Computed values

Q: What does SevenNet-l3i5 (machine-learned potential) give for Rb2NaLuF6 (space group I4/m) (remark: without LO-TO splitting)?
A: The highest Γ-point phonon frequency is 481 1/cm.

Task: estimate the GGA-PBEsol result for SrCaSe6 (space group P-4) (remark: without LO-TO splitting).
Answer: highest Γ-point phonon frequency 239 1/cm

Task: estimate the MACE-MPA-0 (machine-learned potential) result for VGa2F4 (space group I4/mmm) (remark: without LO-TO splitting).
Answer: highest Γ-point phonon frequency 493 1/cm

Q: What does r²SCAN give for AgTlSe (space group Pnma) (remark: without LO-TO splitting)?
A: The highest Γ-point phonon frequency is 155 1/cm.

Task: estimate the GGA-PBEsol result for Hf2WN (space group Immm) (remark: without LO-TO splitting).
Answer: highest Γ-point phonon frequency 740 1/cm

Q: What does Stillinger-Weber (force field) give for Cd3Zn3SeTe5 (space group P3m1) (uniaxial [0001] strain of +3%) (remark: without LO-TO splitting)?
A: The highest Γ-point phonon frequency is 288 1/cm.

Task: estimate the HSE result for Li2Ca2BrCl5 (space group P1) (remark: without LO-TO splitting).
Answer: highest Γ-point phonon frequency 287 1/cm

Task: estimate the GGA-PBEsol result for HfNiRhIn (space group F-43m) (remark: without LO-TO splitting).
Answer: highest Γ-point phonon frequency 182 1/cm

Q: What does MACE-MPA-0 (machine-learned potential) give for Fe2InB2 (space group Cmmm) (keeping the Fe2AlB2 lattice) (remark: without LO-TO splitting)?
A: The highest Γ-point phonon frequency is 1067 1/cm.

Q: What does HSEsol give for MgAg2SnSe4 (space group I-42m) (remark: without LO-TO splitting)?
A: The highest Γ-point phonon frequency is 284 1/cm.

Q: What does r²SCAN give for CsRbGaInO4 (space group P2/m) (remark: without LO-TO splitting)?
A: The highest Γ-point phonon frequency is 524 1/cm.

Measurements on ZrGeO4 (I41/a) find a highest zone-centre phonon of 802 cm⁻¹ (powder, Raman spectroscopy).
Task: estimate the N12 result for ZrGeO4 (space group Cmmm) (remark: without LO-TO splitting).
Answer: highest Γ-point phonon frequency 788 1/cm

Task: estimate the r²SCAN result for YSi2TaS8 (space group I-4m2) (remark: without LO-TO splitting).
Answer: highest Γ-point phonon frequency 614 1/cm

Q: What does N12 give for PbCdSn2Se4 (space group Pmmm) (+1.12% shear strain between [100] and [010]) (remark: without LO-TO splitting)?
A: The highest Γ-point phonon frequency is 140 1/cm.

Task: estimate the GGA-PBEsol result for HfSnO4 (space group Cmmm) (under biaxial strain of -1.5% in the (001) plane) (remark: without LO-TO splitting).
Answer: highest Γ-point phonon frequency 788 1/cm

Task: estimate the GGA-PBEsol result for Ti4CN3 (space group Cmmm) (remark: without LO-TO splitting).
Answer: highest Γ-point phonon frequency 694 1/cm

Task: estimate the PET-MAD-S 1.6+D3(BJ) (machine-learned potential) result for Cs3AsS3 (space group R3m) (remark: without LO-TO splitting).
Answer: highest Γ-point phonon frequency 349 1/cm

Q: What does r²SCAN give for V3GaO8 (space group Cm) (uniaxial [010] strain of -1.2%) (remark: without LO-TO splitting)?
A: The highest Γ-point phonon frequency is 940 1/cm.

Q: What does HSE give for Ag2P2O7 (space group C2/m) (remark: without LO-TO splitting)?
A: The highest Γ-point phonon frequency is 1156 1/cm.

Task: estimate the MACE-MPA-0 (machine-learned potential) result for Mg2Y6Ga3Si (space group I4mm) (remark: without LO-TO splitting).
Answer: highest Γ-point phonon frequency 212 1/cm

Task: estimate the PET-OMat-S (machine-learned potential) result for NbRuSi (space group P-6m2) ((10-10)-plane biaxial strain: +3%, cell clamped out of plane) (remark: without LO-TO splitting).
Answer: highest Γ-point phonon frequency 329 1/cm

Q: What does MACE-MPA-0 (machine-learned potential) give for Ni2Al2Ge (space group P-3m1) (remark: without LO-TO splitting)?
A: The highest Γ-point phonon frequency is 340 1/cm.

Q: What does r²SCAN give for MgIn2S4 (space group I-42m) (on the lattice of MgIn2Se4) (remark: without LO-TO splitting)?
A: The highest Γ-point phonon frequency is 303 1/cm.

Q: What does PET-MAD-S 1.6 (machine-learned potential) give for Sc2S (space group P-3m1) (remark: without LO-TO splitting)?
A: The highest Γ-point phonon frequency is 314 1/cm.

Q: What does GGA-PBEsol give for BaSrPt2Ge6 (space group Amm2) (remark: without LO-TO splitting)?
A: The highest Γ-point phonon frequency is 239 1/cm.

Task: estimate the GGA-PBEsol result for Nb4VCrC2N4 (space group Cm) (remark: without LO-TO splitting).
Answer: highest Γ-point phonon frequency 695 1/cm

Q: What does HSE give for FeNi2Te4 (space group C2/m) (remark: without LO-TO splitting)?
A: The highest Γ-point phonon frequency is 236 1/cm.

In experiments on unstrained CuGaO2 (rhombohedral delafossite, R-3m), the highest zone-centre phonon is 729 cm⁻¹ (Raman spectroscopy).
Q: What does LDA give for delafossite CuGaO2 (space group R-3m) (+1.6% uniaxial strain along [0001], other dimensions held) (remark: without LO-TO splitting)?
A: The highest Γ-point phonon frequency is 700 1/cm.

Task: estimate the GGA-PBEsol result for MoAlSi (space group Fdd2) (remark: without LO-TO splitting).
Answer: highest Γ-point phonon frequency 445 1/cm

Task: estimate the PET-OMAD-S (machine-learned potential) result for Y3Rh2Ag (space group P4/mmm) (under biaxial strain of +1.5% in the (001) plane) (remark: without LO-TO splitting).
Answer: highest Γ-point phonon frequency 186 1/cm

Q: What does SevenNet-l3i5 (machine-learned potential) give for La2Ni2SiAs (space group P-6m2) (remark: without LO-TO splitting)?
A: The highest Γ-point phonon frequency is 259 1/cm.

Q: What does r²SCAN give for PbHg2ZnS4 (space group I-42m) (remark: without LO-TO splitting)?
A: The highest Γ-point phonon frequency is 298 1/cm.